Simulation summary

Formula	Symmetry	Case	Functional	Remark	Top optical phonon [cm⁻¹]	observed
Al3InS4F4	P3m1, trigonal	-	rVV10	without LO-TO splitting	769	-
RbCuAg2Se2	C2/m	-	DFT (PBEsol)	without LO-TO splitting	318	-
MgAg2ZrSe4	I-4	-	PET-OMat-S (machine-learned potential)	without LO-TO splitting	260	-
CaFeSn2	Cmcm, orthorhombic	-	PET-OMat-S (machine-learned potential)	without LO-TO splitting	237	-
Cd2ZnSe2Te	P3m1	-	DFT (PBEsol)	without LO-TO splitting	216	-
silicon(IV) oxide (SiO2)	P2_1/c, monoclinic	-1.5% isotropic strain within the (100) plane	r2SCAN meta-GGA	without LO-TO splitting	1272	unstrained SiO2 (P42/mnm): highest zone-centre phonon = 966.2 cm⁻¹ (Raman)
LiVRuSi	F-43m, cubic	-	SG4	without LO-TO splitting	510	-
InAl3BN5	Cm, monoclinic	-	PET-OMat-S (machine-learned potential)	without LO-TO splitting	911	-
InGa4P3Sb2	Imm2, orthorhombic	-	MACE-MPA-0 (machine-learned potential)	without LO-TO splitting	327	-
Si3Ge5	P-43m, cubic	-	r2SCAN meta-GGA	without LO-TO splitting	408	-
Na2LiRhH6	P-3m1, trigonal	-	DFT (PBEsol)	without LO-TO splitting	1868	-
GeSc2S4	C2/m, monoclinic	-	PET-MAD-S 1.6 (machine-learned potential)	without LO-TO splitting	324	-
Y5O7	C2/m, monoclinic	-	MACE-MPA-0 (machine-learned potential)	without LO-TO splitting	470	-
MgZn2O3	P3m1, trigonal	ε = +2.4% along [11-20], all other strain components zero	r2SCAN meta-GGA	without LO-TO splitting	614	-
Mn3Cu2IrSi6	C2/m, monoclinic	-	SevenNet-0 (machine-learned potential)	without LO-TO splitting	302	-
ScTi2As	Cmcm, orthorhombic	-	MACE-MPA-0 (machine-learned potential)	without LO-TO splitting	210	-
La2Pd2Cu	C2/m, monoclinic	-	PET-MAD-S 1.6 (machine-learned potential)	without LO-TO splitting	185	-
YIrAl6	P4/mmm, tetragonal	-	r2SCAN meta-GGA	without LO-TO splitting	437	-
Zn2Hg2SSe3	R3m, rhombohedral	-	DFT (PBEsol)	without LO-TO splitting	305	-
In5PAs4	R-3m, rhombohedral	-	PET-OMAD-S (machine-learned potential)	without LO-TO splitting	189	-
Ni5Al7	Amm2, orthorhombic	-	EAM (force field)	doubtful: it relaxed to a cell whose proportions differ from the given one's by over 8%; without LO-TO splitting	322	-
C4H12Br4CuN2	C2/c, monoclinic	-	HSE06+D3	without LO-TO splitting	3308	-
TaCu3	Fm-3m, cubic	-	PET-OMAD-S (machine-learned potential)	without LO-TO splitting	219	-
Sc2VAsO8	I-4, tetragonal	-	CHGNet 0.3.0 (machine-learned potential)	without LO-TO splitting	766	-